Simulation summary

Sr2OCl2 (space group Cmmm, orthorhombic), at a pressure of 1.5 GPa by r2SCAN meta-GGA => volume 23 Å³ per atom
ringwoodite (Mg2SiO4) by MS2 => volume 9 Å³ per atom; vs experiment: volume 9.36 Å³/atom (diffraction)